Within HSE06 hybrid DFT, HfAgScSe4 (space group Imma) is found to have a calculated direct band gap of 1.119 eV.
Within r2SCAN meta-GGA, Pt2Rh3Fe2 (space group C2/m) (remark: not the ground state) is found to have a mean distance between the iron site and the 12 closest atoms of 2.701 angstrom.
Ag3NO4 (space group P-43m) was studied in optPBE-vdW, where its DOS near EF (about ±0.2 eV) equals 0.112 states/eV per atom, its isotropic shear modulus μ (Hill approximation) equals 7.40 GPa, its Hill Young's modulus EH equals 21.56 GPa, its C11 equals 108.3 GPa, its C12 equals 68.62 GPa and its C44 equals 3.27 GPa.
Within rev-vdW-DF2, Hf4MgN5 (space group Immm) (lattice fixed to that of MgTi4N5) is found to have a DOS near EF (about ±0.2 eV) of 0.179 states/eV per atom.
CuCrNb4B4 (space group P4/m) was studied in r2SCAN+rVV10, where its DOS near EF (about ±0.2 eV) equals 0.228 states/eV per atom.
Within r2SCAN+rVV10, C4H9N7 (space group P21/m) (at 6 GPa) is found to have a calculated E_gap of 4.72 eV.
MgCdSi2As4 (space group Ama2) was studied in r2SCAN meta-GGA, where its calculated E_gap equals 0.00 eV.
Cu2InAlS2Se2 (space group P1) (at 6 GPa) was studied in r2SCAN meta-GGA, where its conduction-band effective mass equals 0.17 m_0.
ordered Mg0.8Zn0.2S (space group R3m) (+1.5% [11-20] uniaxial strain) was studied in evGW0@r2SCAN, where its calculated direct band gap equals 4.611 eV.
Within r2SCAN meta-GGA, fluorite-type In2Au (+1.5% equibiaxial strain in (110)) is found to have a cell volume per atom of 24.0 Å³ per atom. When unstrained In2Au (Fm-3m) is measured, the volume is 22.91 Å³/atom (diffraction).
YAl2 (space group Fd-3m) was studied in AM05, where its cell volume per atom equals 19.8 Å³ per atom.
Ru (+1.6% equibiaxial strain in (0001)) was studied in DFT (PBEsol), where its DOS near EF (about ±0.2 eV) equals 0.793 states/eV per atom, its mean Fermi velocity ⟨vF⟩ equals 6.806 10⁵ m/s, its energy difference ΔE with respect to the unstrained lattice equals 14.10 meV atom⁻¹ and its average in-plane stress (tensile positive) equals 10.24 GPa.